* Al₂TeSe (R3m): r2SCAN calculated largest energy gap near the Fermi level 1.132 eV, calculated highest occupied to lowest unoccupied eigenvalue gap 1.132 eV
* BeMgO₂ (P3m1), neutral oxygen-site vacancy (V_O) (next to 3 Be and 1 Mg), simulation box of 36 atoms: RPBE calculated largest energy gap near the Fermi level 2.616 eV, calculated highest occupied to lowest unoccupied eigenvalue gap 1.981 eV
* InGaP₂ (Cm), hafnium at the indium position (Hf_In) (site 1 of 2), 16.7% Hf doping: HSE06 (remark: doubtful: the moment doesn't fit the electron count, so bands are partly filled on this k-mesh) calculated largest energy gap near the Fermi level 1.549 eV, calculated highest occupied to lowest unoccupied eigenvalue gap 0.000 eV, net spin magnetisation per cell 0.506 μ_B, maximum spin magnetic moment on a single atom 0.207 μ_B [lab value: undoped InGaP2 (phase not stated): band gap = 1.8 eV]
* Si9C8N (R3m), far pair: LDA calculated largest energy gap near the Fermi level 2.300 eV, calculated highest occupied to lowest unoccupied eigenvalue gap 0.000 eV
* ε-indium monoselenide, neutral selenium-site vacancy (V_Se) (site 1 of 2), simulation box of 32 atoms: PBE+D3(BJ) calculated largest energy gap near the Fermi level 0.366 eV, calculated highest occupied to lowest unoccupied eigenvalue gap 0.366 eV [lab value: undoped InSe (P-6m2): band gap = 1.31 eV (4 K, near-band-edge photoluminescence peak)]
* wurtzite AlAs (P63mc), neutral Al interstitial, 36-atom cell: PBE calculated largest energy gap near the Fermi level 0.819 eV, calculated highest occupied to lowest unoccupied eigenvalue gap 0.000 eV [lab value: undoped AlAs (zinc blende, F-43m): band gap = 2.15 eV (300 K, indirect)]
* polar orthorhombic zirconia, neutral oxygen-site vacancy (V_O) (3-fold site), simulation box of 24 atoms: r2SCAN calculated largest energy gap near the Fermi level 2.899 eV, calculated highest occupied to lowest unoccupied eigenvalue gap 1.144 eV [lab value: undoped ZrO2 (phase not stated): band gap = 5.8 eV (indirect)]
* HfSnSi₂O₈ (I-4m2): HSE06@PBE calculated largest energy gap near the Fermi level 4.376 eV, calculated highest occupied to lowest unoccupied eigenvalue gap 4.376 eV